- ZnGa2SiN4 (I-42m): DFT (PBEsol) static dielectric constant 10
- HfZr2SnO8 (P-42m): r2SCAN meta-GGA static dielectric constant 35
- CaO (F-43m, #216): AM05 static dielectric constant 7; vs experiment: CaO (Fm-3m): static permittivity 11.8 (ceramic, at 1 MHz)
- CdZnBaO3 (Imm2, #44): DFT (PBEsol) (remark: doubtful) static dielectric constant 44
- Al2MgSe4 (I-4, #82): SOGGA static dielectric constant 8
- InZn3LuO6 (R3m, #160): r2SCAN meta-GGA static dielectric constant 15
- Ga3Ir3TiHf2Mg3 (Imm2, #44), +3.6% biaxial (001) strain at constant perpendicular cell length: r2SCAN meta-GGA (remark: doubtful) static dielectric constant 43
- InGaCaS4 (P4/nbm, #125): DFT (PBEsol) static dielectric constant 16
- SnGe2SiO8 (Cmmm, #65): DFT (PBEsol) static dielectric constant 15
- BaSr3Bi2In2S10 (Cm): r2SCAN meta-GGA static dielectric constant 26
- AuAg2Na3F6 (C2/m, #12), +1.6% biaxial (001) strain at constant perpendicular cell length: r2SCAN meta-GGA static dielectric constant 5
- pyrite-type GeO2: r2SCAN meta-GGA static dielectric constant 18; vs experiment: GeO2 (P42/mnm): static permittivity 14.5 (single crystal, in the basal plane, infrared reflectance)
- MgCd3SeTe3 (Pmm2): r2SCAN meta-GGA static dielectric constant 10
- RbAsCl3F (P1), -3% biaxial strain in the (001) plane: DFT (PBEsol) static dielectric constant 8
- NaLiRaSnSe4 (I-4), +2.4% uniaxial strain along [001]: r2SCAN meta-GGA static dielectric constant 10
- zinc-blende ZnSe, 0.5 GPa: r2SCAN meta-GGA static dielectric constant 9; vs experiment: ZnSe (cubic, F-43m) at ambient pressure: static permittivity 9.25 (constant stress)
- Al5GaN5P (R3, #146): DFT (PBEsol) static dielectric constant 11
- In2TeS (Pmn21), -1% uniaxial strain along [001]: r2SCAN meta-GGA static dielectric constant 15
- MgGeF6 (Fm-3m, #225), using the MgTiF6 cell parameters: DFT (PBEsol) static dielectric constant 5
- W2HgZn3O8 (P1, #1), [001] axis strained uniaxially by -1.2%: DFT (PBEsol) static dielectric constant 21
- MgIn2SnN4 (I-42m): r2SCAN meta-GGA (remark: doubtful) static dielectric constant 12
- Zn2Be2STe3 (P-4m2, #115): DFT (PBEsol) (remark: doubtful) static dielectric constant 11
- K3Cs5S2Se2 (Cm, #8), [100] axis strained uniaxially by +2.4%: r2SCAN meta-GGA static dielectric constant 7
- Na2ThAs2 (P-3m1): DFT (PBEsol) static dielectric constant 22